According to r²SCAN, BaMg2Si2O7 (C2/c) (+4.5% biaxial strain in the (001) plane) has a strain energy E_s of 10.91 meV atom⁻¹ and an average in-plane stress (σ_xx + σ_yy)/2 (tensile > 0) of 1.360 GPa.
At the PBEsol level, rhombohedral KSmS2 (R-3m, rhombohedral) shows a bulk modulus K of 40 GPa.
At the HSE06 level, cubic SrSnO3 (Pm-3m, cubic) shows a mean atomic volume of 13.4 Å^3/atom. As measured, SrSnO3 (Pnma) has a volume of 13.13 Å³/atom (diffraction).
At the RPA@r2SCAN level, tetragonal ordered Sn0.25Ge0.75 (P-4m2, tetragonal) shows a heat of formation of 0.05 eV/atom.
According to HSE06, rhombohedral NaAl2TaO6 (R-3, rhombohedral) has a calculated VBM–CBM gap of 6.11 eV.
At the SevenNet-0 (machine-learned potential) level, cubic Sc3Al (Pm-3m, cubic) (keeping the Sc3Sn lattice) shows a bulk modulus K of 50 GPa.
At the PBEsol level, monoclinic Ba2CaNbS6 (C2/m, monoclinic) shows a mean atomic volume of 24.7 Å^3/atom.
According to MS-PBEl, trigonal Fe3CoPdIr (P3m1, trigonal) has a calculated VBM–CBM gap of 0.00 eV.
At the PBEsol+SOC level, cubic TaPtCoZn (F-43m, cubic) (remark: not the ground state) shows a calculated VBM–CBM gap of 0.00 eV.
According to r2SCAN+rVV10, ε-MoO3 ([100]–[010] shear strain: +1.5%) has an absorption edge at α = 10 μm⁻¹ of 3.388 eV, a reflectivity at 589 nm of 20.49 %, a n at 589 nm of 2.654, an extinction coefficient κ (λ = 589 nm) of 0.000, a n at 193 nm of 1.599 and an extinction coefficient κ (λ = 193 nm) of 1.305. Experiment gives unstrained MoO3 (Pnma) a refractive index of 2.3.
According to N12, monoclinic MoPO5 (C2/c, monoclinic) (pressure: 8 GPa) has a net magnetization of 0.14 Bohr magnetons per atom.
According to PET-OMat-S (machine-learned potential), cubic RuNi3 (Pm-3m, cubic) has an isotropic aggregate V_P of 5.705 km s⁻¹, an aggregate shear-wave velocity V_S of 2.956 km s⁻¹ and a θ_D from elastic constants of 434.5 K.
At the rev-vdW-DF2 level, monoclinic WSn2S5Se (Cm, monoclinic) shows a mean atomic volume of 22.5 Å^3/atom.
According to MACE-MPA-0 (machine-learned potential), hexagonal MgPtO3 (P6_322, hexagonal) has a polycrystalline shear modulus in the Voigt-Reuss-Hill approximation of 49.93 GPa, an E_VRH of 131.6 GPa, an elastic constant C11 of 183.5 GPa, an elastic constant C12 of 74.44 GPa, an elastic constant C13 of 63.58 GPa and an elastic constant C33 of 345.0 GPa.
At the r²SCAN level, orthorhombic Sr2V2O7 (Cmcm, orthorhombic) shows a heat of formation of -2.94 eV/atom.
According to HSE06, orthorhombic Cu4Zn2SiGeSe4Te4 (Amm2, orthorhombic) has a calculated minimum direct band gap of 0.446 eV.
At the HSE06+D3(BJ) level, triclinic C14H12O8S4 (P-1, triclinic) shows a calculated VBM–CBM gap of 1.61 eV.
According to PBEsol, cubic Ti7GaN2 (Fm-3m, cubic) has a density of states within about 0.2 eV of the Fermi energy of 0.998 states/eV per atom, a polycrystalline shear modulus in the Voigt-Reuss-Hill approximation of 78.93 GPa, an E_VRH of 205.9 GPa, an elastic constant C11 of 294.1 GPa, an elastic constant C12 of 116.2 GPa and an elastic constant C44 of 72.87 GPa.
According to PBEsol+DMFT, rhombohedral Hf2VS6 (R-3, rhombohedral) (pressure: 2 GPa) has a maximum dynamically screened moment of a d shell in the paramagnetic state of 1.040 Bohr magnetons, a highest instantaneous on-site magnetic moment of the d electrons of 1.916 Bohr magnetons and a quasiparticle mass enhancement factor m*/m_b of 1.927.
According to PBEsol, orthorhombic Cu2NiSiSe4 (Pmn2_1, orthorhombic) has a net magnetization of 0.08 Bohr magnetons per atom.
According to TM, hexagonal TiCoGe (P-62m, hexagonal) has a mean atomic volume of 13.4 Å^3/atom.
At the HSE06 level, orthorhombic ordered Ge1.5Si1.5C (Pmm2, orthorhombic) shows a calculated VBM–CBM gap of 0.46 eV.
At the PBEsol level, tetragonal La2Al4Si4ON (P4/mmm, tetragonal) shows a calculated density of 4.206 g/cc, an average nearest-neighbour interatomic distance of 2.197 Å, a lattice constant a of 3.928 Å, a c-axis length of 13.51 Å and an average distance from the Al site to its 4 nearest neighbors of 2.523 Å.
At the rev-vdW-DF2 level, trigonal ordered In0.625Ga0.375Se (P3m1, trigonal) (ε_[11-20] = +2%, uniaxial) (remark: doubtful: the gap is so narrow that the bands may be crossed or inverted) shows a calculated minimum direct band gap of 0.139 eV.
At the r²SCAN level, TaNi3 (Pmmn) (-0.5% biaxial strain in the (001) plane) shows a mean atomic volume of 12.0 Å^3/atom. When unstrained TaNi3 (Pmmn) is measured, the volume is 12.34 Å³/atom (diffraction).
At the rev-vdW-DF2 level, monoclinic Mo2VS6 (C2/m, monoclinic) shows a density of states within about 0.2 eV of the Fermi energy of 0.369 states/eV per atom, a spin polarization near E_F of 26.76 % and a maximum site-projected spin moment of 0.177 Bohr magnetons.
At the r²SCAN level, rhombohedral Ba2AuSe2Br (R-3m, rhombohedral) shows a calculated minimum direct band gap of 2.727 eV.
According to PBEsol, monoclinic Na2MgZrSeS3 (C2/m, monoclinic) (C2/m-type order, 44% pairs of dissimilar atoms) has a ΔE relative to the Pm configuration of 0.266 meV atom⁻¹.
At the PBEsol level, Hf6CrSn2 (P-62m) (+1.2% biaxial strain in the (10-10) plane) shows a density of states within about 0.2 eV of the Fermi energy of 0.831 states/eV per atom, a strain energy E_s of 1.462 meV atom⁻¹ and an average in-plane stress (σ_xx + σ_yy)/2 (tensile > 0) of 1.394 GPa.
According to optB86b-vdW+U, chalcopyrite CuAlSe2 (I-42d, tetragonal) ((100) biaxial strain, ε_∥ = +3%, ε_⊥ = 0) has a m_e* of 0.13 m_0.
At the OFR2 level, triclinic ReWCr10 (P-1, triclinic) shows a calculated VBM–CBM gap of 0.00 eV.
According to r2SCAN-L, orthorhombic LaWO4 (Cmmm, orthorhombic) has a density of states within about 0.2 eV of the Fermi energy of 0.419 states/eV per atom.